First-principles data

| formula | space group | case | theory | remark | result | lab value |
|---|---|---|---|---|---|---|
| WMo6C7 | P-6m2, no. 187 | under biaxial strain of +1.6% in the (11-20) plane | DFT (r2SCAN) | - | calculated band gap 0.00 eV | - |
| Ga2SeTe2 | R3m, no. 160 | - | DFT (LDA) | doubtful: it includes the strain energy of another functional's geometry | formation energy -0.22 eV/atom | - |
| ordered MnHf0.5Ti0.5O3 | R3, no. 146 | - | SevenNet-l3i5 (machine-learned potential) | - | volume 11.7 Å³/atom | - |
| HfTaGa4 | Pmmm, no. 47 | - | PET-OMat-S (machine-learned potential) | - | lowest optical phonon at the zone centre (negative if imaginary) 26.39 cm⁻¹ | - |
| Ga2AlSb3 | Imm2, no. 44 | +3% uniaxial strain parallel to [100] | WC | doubtful: the gap is so narrow that the bands may be crossed or inverted | calculated smallest direct gap 0.066 eV | - |
| NaInSnO4 | Pmc21 | - | DFT-PBE | - | formation energy -1.62 eV/atom | - |
| YGa3 | Pm-3m | - | SCAN | - | volume 18.9 Å³/atom | - |
| ordered PbSe0.5Te0.5 | P-4m2, no. 115 | - | DFT-PBEsol | - | lowest optical phonon at the zone centre (negative if imaginary) 12.71 cm⁻¹ | - |
| ordered Mg0.125Zn0.875S0.75Se0.25 | P3m1, no. 156 | (0001) biaxial strain, ε_∥ = +3%, ε_⊥ = 0 | DFT (r2SCAN) | - | electron effective mass 0.18 m_e | - |
| CdSiN2 | R3m, no. 160 | keeping the ZnSiN2 lattice | DFT-PBE | - | mean distance to the nearest neighbour 1.771 Å; mean distance from the Cd site to its 4 nearest neighbours 2.071 Å | - |
| α-Si3N4 | - | (10-10) biaxial strain, ε_∥ = -1.5%, ε_⊥ = 0 | DFT-PBEsol | - | mean distance to the nearest neighbour 1.715 Å; shortest distance from Si to its first shell of neighbours 1.706 Å; longest distance from Si to its first shell of neighbours 1.737 Å | - |
| Hg2SSe | P3m1 | - | PET-OMAD-S (machine-learned potential) | - | elastic constant C44 11.93 GPa; Poisson's ratio (Hill average) 0.383; longitudinal speed of sound in a polycrystal 3.020 km/s; transverse speed of sound in a polycrystal 1.317 km/s; elastic Debye temperature 147.6 K | - |
| W3MoS8 | Imm2 | +1.6% biaxial strain in the (010) plane, other dimensions held | DFT (LDA) | - | calculated band gap 0.72 eV | Mo0.25W0.75S2 (alloy, P63/mmc): optical gap 1.9 eV (1 layer, reflectance contrast at room temperature) |
| Ta5SiC6 | P31m, no. 157 | - | MACE-MPA-0 (machine-learned potential) | without LO-TO splitting | highest zone-center phonon 566 cm-1 | - |
| AgZr2 | I4/mmm, no. 139 | - | DFT (LDA) | doubtful | mean Fermi velocity 4.181 10⁵ m/s | - |
| ordered Ba0.5Sr0.5TiO3 | R3m, no. 160 | (0001) biaxial strain, ε_∥ = +2%, ε_⊥ = 0 | PBE+U | - | electron effective mass 1.84 m_e | - |
| ordered SnS0.25Se0.5Te0.25 | Cm, no. 8 | - | DFT-PBEsol | - | mean distance from the Sn site to its 6 nearest neighbours 2.994 Å | - |
| B32 LiAl | - | under biaxial strain of +0.75% in the (001) plane | revPBE | - | calculated band gap 0.00 eV | unstrained LiAl (NaTl type, Fd-3m): band gap 0 eV (metallic, no gap) |
| Ag2CoAl | P4/mmm, no. 123 | at a pressure of 6 GPa | rev-vdW-DF2 | - | mean Fermi velocity 3.156 10⁵ m/s | - |
| W2S3Se | P-3m1 | +2.4% biaxial strain in the (0001) plane | GFN1-xTB (tight binding) | without LO-TO splitting | highest zone-center phonon 432 cm-1 | - |
| Si4C3Ge | P-4m2 | - | PBE+D3(BJ) | - | volume 12.3 Å³/atom | - |
| ordered InSe0.25S0.75 | Pm, no. 6 | - | DFT-PBE | - | electron effective mass 0.23 m_e | - |
| TaWS2Se2 | - | two-dimensional structure, uniaxially strained in-plane by -0.8%, normal to a shortest lattice vector | PET-OMat-S (machine-learned potential) | - | energy relative to the unstrained cell 0.530 meV/atom; uniaxial stress, positive in tension -0.663 N/m | - |
| HfNb5N6 | C2/m, no. 12 | - | DFT (LDA) | - | volume 10.5 Å³/atom | - |